First-principles data

RPBE gives hcp Gd (P63/mmc) a mean atomic volume of 35.4 Å³ per atom. Experimentally, Gd (P63/mmc) has a volume of 33.05 Å³/atom (106 K, diffraction).

HSE06 hybrid DFT predicts that NaSc(SeO3)2 (Pnma) has a mean atomic volume of 14.6 Å³ per atom. Experiment gives NaSc(SeO3)2 (Pnma) a volume of 14.24 Å³/atom (298 K, diffraction).

HSEsol predicts that Ag2RbSbS4 (P3221) has a mean atomic volume of 26.1 Å³ per atom. In experiments on Ag2RbSbS4 (P3221), the volume is 26.49 Å³/atom (diffraction).

rev-vdW-DF2 predicts that SrB4O7 (Pmn21) has a mean atomic volume of 8.4 Å³ per atom. When it is measured, the volume is 8.42 Å³/atom (diffraction).

r2SCAN meta-GGA predicts that intermetallic CeIr2 (Fd-3m) has a mean atomic volume of 18.2 Å³ per atom.

optB88-vdW gives Pb5S2I6 (C2/m) a mean atomic volume of 36.6 Å³ per atom. In the lab, it shows a volume of 35.26 Å³/atom (diffraction).

OFR2 gives hcp Ru (P63/mmc) a mean atomic volume of 13.4 Å³ per atom. When it is measured, the volume is 13.57 Å³/atom (diffraction).

BLYP predicts that the strontium oxide SrO2 (I4/mmm) has a mean atomic volume of 15.0 Å³ per atom. When it is measured, the volume is 13.76 Å³/atom (diffraction).

BEEF-vdW predicts that orthorhombic Ba2SiO4 (Pnma) has a mean atomic volume of 16.6 Å³ per atom. Experiment gives Ba2SiO4 (Pnma) a volume of 15.84 Å³/atom (diffraction).

r2SCAN meta-GGA gives tetragonal AuCsI3 perovskite a mean atomic volume of 42.7 Å³ per atom. Experimentally, AuCsI3 (I4/mmm) has a volume of 41.49 Å³/atom (297 K, diffraction).

DFT-LDA predicts that the cobalt bromide CoBr2 (P-3m1) has a mean atomic volume of 20.2 Å³ per atom.

revPBE+D3 gives TiCoSn (F-43m) a mean atomic volume of 16.8 Å³ per atom. Experiment gives it a volume of 17.97 Å³/atom (diffraction).